C3H8N10O (P-1): calculated and measured properties

### Volume
| source | value | notes |
|---|---|---|
| experiment | 9.26 Å³/atom | 298 K, diffraction |
| r2SCAN+rVV10 | 8.74 Å³/atom | calculated |